Crystal, Space group, System, experimental value, Theory, Result
YbAcBe2Si2, P63/mmc, -, -, r²SCAN, B0 72 GPa
Ca2GdO2(BO3), C2/m, -, -, r²SCAN, ΔHf -3.26 eV/atom
LiBO2 (lithium metaborate), Cmc21, -, LiBO2 (P21/c): density = 2.223 g/cm³ (298 K), r²SCAN, ρ 2.24 g/cm³; cohesive energy (E_coh) 5.85 eV/atom
Bi2Si2O7, P-1, -, -, G0W0 from r2SCAN (with r2SCAN's spin-orbit coupling added), "calculated G0W0+SOC direct band gap 5.21 eV; calculated Eg,dir − Eg (G0W0+SOC) 0.06 eV"
Ba3Lu2O5Cl2, I4/mmm, -, -, HSE06, calculated direct gap Eg^dir 5.18 eV; ρ 6.42 g/cm³; E_compound − E_competing phases -19 meV per atom
AlSi2P5, Cmc21, -, -, HSE06, calculated bandgap 0.00 eV
Li3YSb2, P-3m1, spin polarisation off, -, GGA-PBE, ρ 4.59 g/cm³; cohesive energy (E_coh) 3.24 eV/atom; Fermi-level density of states 0.05 per eV per atom
NaNb(BO3)2, P-31c, -, -, r²SCAN, net magnetization 0.00 μB/atom
AgScP2Se6, P-31c, -, -, mBJ, calculated Eg^dir − Eg (mBJ) 0.04 eV
CrReO4, Cmmm, -, "CrReO4 (C2/m): ordered moment = 1.91 μB (for Cr, 2 K, neutron powder diffraction)", r2SCAN+U, largest atomic magnetic moment 2.38 μB; saturation magnetization 0.00 T; absolute value of the spin polarization at EF 0.0 %; magnetic energy difference ΔE = E_other − EFM (lowest-energy other order) -8 meV per magnetic atom
LaMnO3, R-3c, -, "LaMnO3 (orthorhombic, Pnma): ordered moment = 3.7 μB (for Mn, 4.2 K)", r²SCAN, largest atomic magnetic moment 3.39 μB; saturation magnetization 0.78 T; absolute value of the spin polarization at EF 100 %
AgMnBr4, Fdd2, -, -, r2SCAN+U, net magnetization 0.67 μB/atom